Computed values

Compound	Symmetry	Case	Method	Remark	Result	expt.
HfO6Pb2Zr	Cm	-	the RPA on formation and cohesion (on r2SCAN's orbitals)	from hcp Zr	RPA energy of formation ΔEf -2.72 eV atom⁻¹	-
K2Te2Zn	P-4m2	-	r2SCAN+rVV10	-	computed E_gap 1.08 eV	K2Te2Zn (Ibam): band gap = 3.0 eV (powder, optical)
YAu3Ga2	C2/m	(001) surface	r²SCAN	-	E_vac − EF 4.43 eV	-
Li6OsN4	P42/nmc	no spin	r²SCAN	-	crystallographic density Dx 4.49 g cm⁻³; E_coh 3.85 eV atom⁻¹; density of states at the Fermi level 0.079 per eV per atom	-
AsTe	Fm-3m	-	r2SCAN+rVV10	-	bulk modulus B0 71 GPa	-
beta-GaLiO2	-	-	r²SCAN	-	V/N 10.7 Å^3/atom	volume = 10.75 Å³/atom (diffraction)
Co5GaMn6	Cmmm	-	r2SCAN+DMFT at 600 K with a fixed double counting, paramagnetic	-	gap in the paramagnetic DMFT spectral function 0.0 eV; maximum instantaneous local moment along a single axis (DMFT) 3.49 μ_B; DMFT long-time local moment along one axis in the paramagnetic state, maximum over sites 3.26 μ_B	-
Al5Co6Mn	Cmmm	-	r2SCAN+DMFT at 600 K with a fixed double counting	-	magnetic-ion contribution to the states at the poorer edge of the DMFT gap (0 if there is no gap or a wide band sets it) 0.00 %	-
B12BeC2	R-3m	-	r²SCAN	-	largest atom-resolved magnetic moment 0.17 μ_B; saturation magnetization 0.00 T; E(lowest non-FM order) − E(FM) -34 meV per magnetic atom	-
CrNa4O5	P1	-	r2SCAN+U	-	G-modulus 16 GPa; Young's modulus E 41 GPa	-
monoclinic BLi3N2	-	-	r²SCAN	-	crystallographic density Dx 1.78 g cm⁻³; formation energy ΔEcp relative to the most competing phases -203 meV atom⁻¹; E_coh 4.38 eV atom⁻¹	density = 1.74 g/cm³ (β, monoclinic, experimental density)
C2Li2O6Zn	R-3	-	HSE	-	computed smallest valence-to-conduction band separation at the same k-point 6.57 eV	-